First-principles data

compound & space group & theory & volume [Å³ per atom] & experiment \\
\hline
L21 ScAu₂Al & - & r2SCAN & 17.6 & - \\
monoclinic Li₂FeO₂ & C2/m & HSE06 & 8.9 & - \\
K4Ag2Se & I-42d & r²SCAN+rVV10 & 34.9 & - \\
tetragonal SrHfN₂ & P4/nmm & r2SCAN & 16.7 & - \\
tetragonal tetrasodium silicate & P4̄2₁c & r2SCAN & 12.2 & Na4SiO4 (P-1): volume 12.71 Å³/atom (diffraction) \\
cubic MgPt & Pm3̄m & r2SCAN & 15.4 & - \\
orthorhombic LiGaAlO₂N & Cmc2₁ & HSE06 & 10.5 & - \\
orthorhombic ordered MgTe₀.₂₅S₀.₇₅ & Pmn2₁ & r2SCAN & 25.1 & - \\
tetragonal Mn₂FeAl₄Si₂ & I4/mmm & r2SCAN & 12.1 & - \\
orthorhombic elemental iron & Pmmm & r2SCAN & 12.0 & Fe (Im-3m): volume 11.64 Å³/atom (10 K, diffraction) \\
tetragonal Y₃Si₂N & P4/mbm & r2SCAN & 19.8 & - \\
tetragonal calcium dioxide & I4/mcm & r2SCAN & 11.4 & - \\